1. NaZn2Ge2 (I4/mmm): PBE mean atomic volume 19.7 Å3/atom
2. fluorite-type holmium dihydride: r2SCAN mean atomic volume 11.3 Å3/atom; vs measured: volume = 11.48 Å³/atom (diffraction)
3. SrCaCdO$_{3}$ (C2/m): HSE06 mean atomic volume 14.6 Å3/atom
4. CeMoBO6 (P21/c): r2SCAN+U mean atomic volume 12.7 Å3/atom; vs measured: volume = 12.64 Å³/atom (173 K, diffraction)
5. Cs$_{6}$K$_{2}$O (I4/mmm): r2SCAN+rVV10 mean atomic volume 82.7 Å3/atom
6. Tl2PdBr3F (Amm2): r2SCAN+rVV10 mean atomic volume 28.1 Å3/atom
7. NaMgSeCl (Pmc2$_{1}$): r2SCAN mean atomic volume 27.7 Å3/atom
8. CaTiO3 (R3c): r2SCAN mean atomic volume 11.3 Å3/atom; vs measured: CaTiO3 (Pnma): volume = 11.18 Å³/atom (diffraction)
9. LuNiOsSi2 (I-4m2): r2SCAN mean atomic volume 15.2 Å3/atom
10. KZn(SO₄)Cl (P4/n): PBEsol mean atomic volume 16.9 Å3/atom
11. Ru$_{2}$RhPt$_{4}$H (I4/mmm): r2SCAN mean atomic volume 13.0 Å3/atom
12. CuAsP (P2$_{1}$/c): r2SCAN mean atomic volume 17.6 Å3/atom